First-principles data

compound & symmetry & system & method & remark & result & measured \\
\hline
monoclinic CuCd$_{24}$Zn$_{7}$O$_{32}$ & Cm, no. 8 & - & r2SCAN meta-GGA & - & shear modulus 20 GPa; Young's modulus 57 GPa & - \\
orthorhombic WNiB$_{2}$ & Pnma, no. 62 & - & r2SCAN meta-GGA & - & energy of formation -0.34 eV per atom & - \\
orthorhombic MgTi$_{4}$N$_{5}$(010) & Immm, no. 71 & - & RPBE & on (010), next to Mg, N and Ti & barrier to splitting gaseous N2 in RPBE 4.18 eV; transition-state energy for splitting N2 in RPBE 4.182 eV & - \\
triclinic La$_{17}$Sc$_{6}$CrO$_{36}$ & P1, no. 1 & - & r2SCAN meta-GGA & - & density 5.56 g/cm³; energy above competing phases 84 meV/atom; cohesive energy 6.91 eV/atom & - \\
orthorhombic Ac$_{2}$InTe & Cmcm, no. 63 & - & r2SCAN meta-GGA & - & energy of the cheapest swap of two unlike atoms 0.84 eV & - \\
monoclinic Hg$_{2}$Mo$_{2}$O$_{7}$ & P2/c, no. 13 & - & r2SCAN meta-GGA & - & density 6.98 g/cm³; energy above competing phases -4 meV/atom; cohesive energy 4.55 eV/atom & - \\
tetragonal La$_{9}$In$_{4}$(301) & I4/m, no. 87 & - & r2SCAN meta-GGA & - & surface energy 0.84 J/m² & - \\
trigonal CuScS$_{2}$ & P3m1, no. 156 & - & r2SCAN meta-GGA & - & shear modulus 41 GPa; Young's modulus 107 GPa & - \\
TiGaAl2 & I4/mmm & (101) surface & r2SCAN meta-GGA & - & surface energy 1.74 J/m² & - \\
rhombohedral Mg$_{3}$MoO$_{6}$ & R3, no. 146 & - & r2SCAN+U & - & volume 10.5 Å³ per atom & - \\
rhombohedral Pd$_{4}$Al$_{3}$Si & R3, no. 146 & - & r2SCAN meta-GGA & - & bulk modulus 170 GPa & - \\
TeO3 & R-3c & - & HSE06 hybrid DFT & - & calculated least direct gap 3.02 eV; calculated band gap with spin-orbit coupling 3.01 eV & band gap 3.1 eV (reanalysis of a published diffuse reflectance spectrum) \\
cubic AgBC$_{4}$N$_{4}$ & P$\bar{4}$3m, no. 215 & - & r2SCAN meta-GGA & - & density 1.95 g/cm³; energy above competing phases 585 meV/atom; cohesive energy 5.56 eV/atom & density 1.964 g/cm³ (cubic, X-ray density) \\
tetragonal AgCuCdSiSe$_{4}$ & I$\bar{4}$, no. 82 & - & HSE06 hybrid DFT & - & calculated band gap 1.41 eV & - \\
rhombohedral Bi$_{8}$Te$_{3}$ & R$\bar{3}$m, no. 166 & - & r2SCAN meta-GGA & - & density 8.54 g/cm³; energy above competing phases 5 meV/atom; cohesive energy 2.39 eV/atom; states at Fermi level 0.06 per eV per atom & - \\
hexagonal Nb$_{5}$Ga$_{4}$ & P6$_{3}$/mcm, no. 193 & - & r2SCAN meta-GGA & - & elongation of the equilibrium shape 1; flatness of the equilibrium shape 1.02; share of the equilibrium shape on its main form of face 35 %; mean surface energy of the equilibrium shape 2.111 J/m²; formation energy of a 5 nm particle -0.149 eV per atom; sphericity of the equilibrium shape 0.96 & - \\
tetragonal Ca$_{5}$Au$_{2}$Sb & I4/mcm, no. 140 & - & r2SCAN+rVV10 & - & density 5.23 g/cm³; energy above competing phases 26 meV/atom; cohesive energy 3.51 eV/atom; states at Fermi level 0.49 per eV per atom & - \\
orthorhombic Ag$_{16}$Sn$_{7}$IrTe$_{8}$S$_{16}$ & Fmm2, no. 42 & - & r2SCAN+rVV10 & - & density 5.63 g/cm³; energy above competing phases 110 meV/atom; cohesive energy 3.36 eV/atom; states at Fermi level 0.00 per eV per atom & - \\
siliceous ferrierite (SiO2) & Immm & (001) surface & r2SCAN meta-GGA & may be polar & surface energy 1.16 J/m² & SiO2 (phase not stated): mean surface energy 0.287 J/m² (surface free energy in vacuo) \\
tetragonal Ca$_{3}$UN$_{4}$ & I4/mmm, no. 139 & - & r2SCAN meta-GGA & - & energy of formation -1.50 eV per atom & - \\
orthorhombic Cu$_{2}$CdSiTe$_{2}$Se$_{2}$ & Fmm2, no. 42 & - & r2SCAN+rVV10 & - & shear modulus 24 GPa; Young's modulus 64 GPa & - \\
triclinic Ta$_{7}$Nb$_{8}$IrC$_{16}$ & P$\bar{1}$, no. 2 & - & r2SCAN meta-GGA & - & volume 11.2 Å³ per atom & - \\
tetragonal Cu$_{2}$GaAlSe$_{4}$ & I$\bar{4}$, no. 82 & - & HSE06 hybrid DFT & - & energy of formation -0.72 eV per atom & - \\
monoclinic Ga$_{2}$Se$_{5}$ & C2/m, no. 12 & - & r2SCAN+rVV10 & - & energy of formation -0.46 eV per atom & - \\
trigonal ZrSe$_{2}$ & P$\bar{3}$m1, no. 164 & Cd$_{\mathrm{i}}$ & a hydrogen-like model (on r2SCAN+rVV10's band mass) & a hydrogen-like estimate & defect's donor level, below the conduction-band bottom 0.01 eV; defect's deepest level, from the nearer band edge 0.03 eV & - \\
YScIn & P63/mmc & - & r2SCAN+rVV10 & the magnetic order is undecided & net moment 0.00 μB per atom & - \\
orthorhombic HfZrIr(001) & Pnma, no. 62 & - & r2SCAN meta-GGA & - & adsorption energy of F by r2SCAN -2.983 eV & - \\
monoclinic CsAgPSe$_{3}$ & P2$_{1}$/c, no. 14 & - & r2SCAN+rVV10 & - & volume 29.4 Å³ per atom & - \\
PmSe & Fm-3m & - & r2SCAN meta-GGA & - & volume 26.0 Å³ per atom & - \\
LaRhZn & Pnma & - & r2SCAN+rVV10 & - & density 8.42 g/cm³; energy above competing phases 6 meV/atom; cohesive energy 4.59 eV/atom; states at Fermi level 0.48 per eV per atom & - \\
trigonal K$_{2}$Pd$_{2}$Sn & P$\bar{3}$m1, no. 164 & - & r2SCAN meta-GGA & - & energy of formation -0.34 eV per atom & - \\
orthorhombic MgGaO(BO$_{3}$) & Pnma, no. 62 & - & HSE06 hybrid DFT & without LO-TO splitting & top optical phonon 1477 cm⁻¹ & - \\